Formula; Symmetry; Case; Functional; Volume [Å³ per atom]; expt.
rock-salt lead telluride; Fm-3m, #225; -; MS2; 33.3; volume 33.90 Å³/atom (diffraction)
hexagonal-diamond germanium; -; +0.75% biaxial strain in the (0001) plane; GGA-PBEsol; 23.2; unstrained Ge (Fd-3m): volume 22.63 Å³/atom (298 K, diffraction)